First-principles data

According to r2SCAN, KAsO3 (Pbcn) has a V/N of 16.0 Å³ per atom. As measured, it has a volume of 15.79 Å³/atom (100 K, diffraction).
According to r2SCAN+rVV10, C32H24Br4N8O10Zn (P-1, #2) has an elastic tensor component C24 of 7.7 GPa, an elastic tensor component C25 of -0.9 GPa, an elastic tensor component C26 of 0.8 GPa, an elastic tensor component C34 of 10.4 GPa, an elastic tensor component C35 of 2.8 GPa and an elastic tensor component C36 of 2.3 GPa.
At the r2SCAN+rVV10 shifted to the HSE06 gap level, K3Tl3CaBr8 (R-3m, #166) shows an energy at which direct absorption first reaches 1 per micrometre of 4.47 eV, a calculated absorption onset energy minus bandgap of 0.11 eV, an energy at which direct absorption first reaches 10 per micrometre of 5.02 eV, a direct optical absorption coefficient α at λ = 589 nm of 0.00 per μm and a η_max of an ideal 0.5 μm thick solar cell (direct transitions only) of 0.0 %.
According to r2SCAN+rVV10, KTi3Bi5 (P6/mmm, #191) has a calculated Eg of 0.00 eV.